Computed values

orthorhombic MgHg2S3 (space group Imm2, no. 44) was studied in r2SCAN+rVV10, where its shear modulus G equals 15 GPa and its E-modulus equals 42 GPa. La6Ge2SbTe3 (space group C2/m) was studied in r2SCAN+rVV10, where its formation energy equals -1.58 eV/atom. Within r2SCAN, with faces that a learned potential relaxed and DFT didn't, monoclinic Dy3Lu2Se7 (space group C2/m, no. 12) is found to have an energy of formation of a 5 nm nanocrystal based on surface slabs optimised with an ML potential instead of DFT of -1.962 eV/atom. Within DFT-PBEsol, monoclinic Zr6Ga2C (space group P2_1/c, no. 14) is found to have a shear modulus G of 48 GPa and an E-modulus of 126 GPa. Dy4RuTe (space group Pnma) was studied in DFT-r2SCAN, where its ρ equals 9.34 g/cm^3, its E_compound − E_competing phases equals 10 meV atom⁻¹ and its DOS(EF) equals 0.70 per eV per atom. Within GW (G0W0 from r2SCAN), monoclinic KTbPdO3 (space group C2/m, no. 12) (remark: 4f levels left out) is found to have a calculated VBM–CBM gap of 2.55 eV. monoclinic HgMnCl4 (space group P2/m, no. 10) was studied in r2SCAN+rVV10, where its ρ equals 4.57 g/cm^3, its E_compound − E_competing phases equals 24 meV atom⁻¹ and its cohesive energy (E_coh) equals 2.81 eV/atom. Within RPBE, the (110) tetragonal MnCo5Al4 surface (space group P4/mmm, no. 123) (slab: large) is found to have a RPBE-calculated oxygen adsorption energy ΔE_O* of -0.59 eV. Within DFT-r2SCAN, triclinic Sc11Ga20WO48 (space group P1, no. 1) is found to have a volume per atom of 10.7 A^3/atom. orthorhombic LiNiCoO4 (space group Imma, no. 74) was studied in DFT-r2SCAN, where its bulk modulus equals 167 GPa. Within DFT-r2SCAN, tetragonal Zr4Ni3As8 (space group P-4m2, no. 115) is found to have a volume per atom of 17.1 A^3/atom. Ca2BiO2(AsO4) (space group Cmc21) was studied in DFT-HSE06, where its volume per atom equals 14.9 A^3/atom. Experimentally, it has a volume of 14.75 Å³/atom (diffraction). Within DFT-HSE06, orthorhombic Ba5Ga4Se10 (space group Fmm2, no. 42) is found to have a calculated VBM–CBM gap of 2.86 eV. rhombohedral Bi3AsTe6 (space group R3m, no. 160) was studied in DFT-HSE06, where its calculated VBM–CBM gap equals 0.77 eV. Within r2SCAN+rVV10, the (010) monoclinic Ga7BSe20 surface (space group Cm, no. 8) (remark: perhaps lowered by a distortion) is found to have a γ_surf of 0.45 J m-2. Within DFT-r2SCAN, the (100) monoclinic Ti5TaC3 surface (space group C2/m, no. 12) (remark: on the Ti4Ta2C3 side of (100), next to Ta and Ti) is found to have a dissociative chemisorption energy of H2 with fragments on neighbouring sites at the r²SCAN level of -1.95 eV. Within DFT-r2SCAN, hexagonal YPdAl is found to have a shear modulus G of 27 GPa and an E-modulus of 74 GPa. Within DFT-r2SCAN, TlAlSe2 (space group I4/mcm) is found to have a formation energy of -0.89 eV/atom. Within r2SCAN+rVV10, the (110) orthorhombic AgCd2GaS4 surface (space group Pmn2_1, no. 31) is found to have a semi-local DFT electron affinity (EA) of 4.39 eV and a semilocal ionization energy of 6.03 eV. Within DFT-HSE06, tetragonal Na3Mg2F7 (space group I4/mmm, no. 139) is found to have a calculated Eg (direct) of 8.45 eV. Within DFT-r2SCAN, orthorhombic TiTaC (space group Pnma, no. 62) is found to have a total magnetic moment per atom of 0.00 μ_B/atom. Within r2SCAN+U, trigonal K3V3O8 (space group P-3m1, no. 164) is found to have a total magnetic moment per atom of 0.00 μ_B/atom. rhombohedral Mg5SeS4 (space group R-3m, no. 166) was studied in DFT-r2SCAN, where its ion-clamped dielectric constant (r²SCAN) equals 5.08. Within DFT-r2SCAN, ZrW24Mo7 (space group Fm-3m) is found to have a bulk modulus of 300 GPa. CuAu2 (space group I4/mmm) was studied in DFT-r2SCAN, where its shear modulus G equals 27 GPa and its E-modulus equals 77 GPa. the (100) body-centered cubic magnesium surface was studied in DFT-r2SCAN, where its γ_surf equals 0.80 J m-2. As measured, Mg (P63/mmc) has a mean surface energy of 0.79 J/m². Within DFT-r2SCAN, a neutral O monovacancy (VO) in monoclinic CdSn3Nb2O9 (space group Cm, no. 8) (O-rich limit) is found to have a defect formation enthalpy ΔHf of 3.17 eV. Within DFT-r2SCAN, Ca2Ni16Ga (space group R3m) is found to have a site magnetic moment (max.) of 0.65 μ_B, a spontaneous magnetization of 0.40 T, an unsigned degree of spin polarisation at EF of 67 % and a lowest energy among non-FM spin configurations, referenced to FM of 35 meV per magnetic atom. Within DFT-r2SCAN, orthorhombic BaTe2O6 (space group Cmcm, no. 63) is found to have a formation energy of -1.71 eV/atom. Within DFT-r2SCAN, monoclinic Co23Rh24PtAs24 (space group Pm, no. 6) is found to have a volume per atom of 13.0 A^3/atom. Within DFT-r2SCAN, the (21-30) hexagonal Mg2ZnBN3 surface (space group P6_3/mmc, no. 194) is found to have a γ_surf of 1.20 J m-2. Within DFT-r2SCAN, rhombohedral CaSnSe2 (space group R-3m, no. 166) is found to have a calculated VBM–CBM gap of 1.26 eV.